First-principles data

WMoTe₄ (No. 187), biaxially strained by +2% in the (0001) plane by SCAN (remark: doubtful) → mh* (harmonic average over directions) 1.185 m_e
In₂AlN₃ (No. 44) by HSE06@PBE → calculated direct gap Eg,dir 1.582 eV
InGaAlP₃ (No. 8) by MACE-MPA-0 (machine-learned potential) → cell volume per atom 22.7 A^3/atom
W₃Ag (No. 10), at 2.5 GPa by rev-vdW-DF2 → DOS within ~0.2 eV of EF 0.637 states/eV per atom
rock-salt TiN (Fm-3m), -1.5% uniaxial strain along [001] by r2SCAN meta-GGA → cell volume per atom 9.4 A^3/atom; vs measured: unstrained TiN (Fm-3m): volume 9.51 Å³/atom (diffraction)
MnCoB₂ (No. 31) by DFT-LDA → DOS within ~0.2 eV of EF 0.585 states/eV per atom, electron spin polarization in an energy window around EF -39.76 %, maximum atom-resolved spin moment 1.574 μ_B
beta-Bi₂Pd by r2SCAN+rVV10 (remark: doubtful: it includes the strain energy of another functional's geometry) → energy relative to the C2/m phase 43.07 meV per atom
Cu₂FeSnS₄ (No. 121) by MACE-MPA-0 (machine-learned potential) → formation energy -0.34 eV atom⁻¹; vs measured: formation enthalpy -417.3 kJ/mol (298.15 K, calorimetry of reaction from binary sulfides)
Cd₄HgSe₂Te₃ (No. 44), biaxially strained by +1% in the (100) plane, cell otherwise fixed by DFT (PBEsol) → elastic strain energy 1.640 meV per atom, mean in-plane stress σ∥ (positive = tensile) 0.972 GPa
Al₈Te₂Se₃S₃ (No. 156), in the Ga₈Te₂Se₃S₃ lattice by PBE+D3(BJ) (remark: without LO-TO splitting) → highest optical phonon frequency at Γ 461 cm-1
ZrWS4 (P-6m2), +2% biaxial strain in the (0001) plane, other dimensions held by DFT-LDA (remark: doubtful: the average over energy may be far from the value at the Fermi level itself, and can even change the other way) → DOS within ~0.2 eV of EF 0.218 states/eV per atom
rock-salt NdSe (Fm-3m) by PBE+U → magnetic moment 1.60 μB/atom
L12 ZrAl3 (Pm-3m) by DFT (PBE) → bulk modulus B 103 GPa
anatase-type ZrO₂ (No. 141), -1.5% uniaxial strain parallel to [001] by rigid-ion Morse (force field) → elastic strain energy 1.830 meV per atom, uniaxial stress (tension positive) -2.733 GPa
K₂PdC₂ (No. 164) by DFT (PBEsol) → lowest zone-centre optic mode frequency (negative when imaginary) 54.38 cm-1, mean clamped-ion dielectric constant 5.603, mean long-wavelength refractive index 2.367
Zr3TiO8 (Amm2) by r2SCAN meta-GGA → lattice constant a 3.559 Å, length of lattice vector b 7.084 Å, lattice parameter c 10.46 Å, density 5.662 g/cm3, average nearest-neighbor distance 2.007 Å
Ti₄AlC₃ (No. 194) by DFT (PBE) → cell volume per atom 12.1 A^3/atom
CaNiH3 (Pm-3m) by DFT (PBEsol) → cell volume per atom 8.4 A^3/atom; vs measured: volume 8.96 Å³/atom (diffraction)
rock-salt LiCl (Fm-3m) by r2SCAN meta-GGA → melting point 807.4 K; vs measured: melting point 606 °C
Ru3PtPdNi (Pmm2) by PET-OMat-S (machine-learned potential) → formation energy 0.17 eV atom⁻¹
ZrTiPb₂ (No. 51), +1% uniaxial strain parallel to [100] by DFT-LDA → longest Ti–neighbour distance in the first coordination sphere 3.319 Å, average Poisson strain -0.390 %
In₂SeS (No. 160), biaxially strained by +1.5% in the (0001) plane, cell otherwise fixed by PBEsol+D3(BJ) → calculated E_gap 0.21 eV
Sc₄AlN₅ (No. 71), biaxially strained by +3% in the (001) plane by MACE-MPA-0 (machine-learned potential) → elastic strain energy 27.64 meV per atom, mean in-plane stress σ∥ (positive = tensile) 12.92 GPa
EuCrBC (No. 59) by PBE+U → magnetic moment 1.76 μB/atom